Calculated properties

In experiments on Sb2S3 (Pnma), the volume is 24.25 Å³/atom (173 K, diffraction). PBE+D3(BJ) gives orthorhombic Sb2S3 (space group Pnma) a volume of 23.5 Å³/atom.
PET-OMat-S (machine-learned potential) gives zinc-blende CdTe (space group F-43m) (remark: doubtful: it includes the strain energy of another functional's geometry) an energy relative to the wurtzite structure of -0.65 meV/atom.
MACE-MPA-0 (machine-learned potential) predicts that trigonal Ba3SrTaNbS9 (space group P3m1) has a lowest optical phonon at the zone centre (negative if imaginary) of -87.21 cm⁻¹.
Measurements on unstrained Fe0.8Ni0.2 (alloy) find a saturation moment per atom of 2.22 μB. WC gives Fe4Ni (space group Fmmm) (+2% biaxial strain in the (001) plane, other dimensions held) a net magnetic moment of 2.09 μB/atom.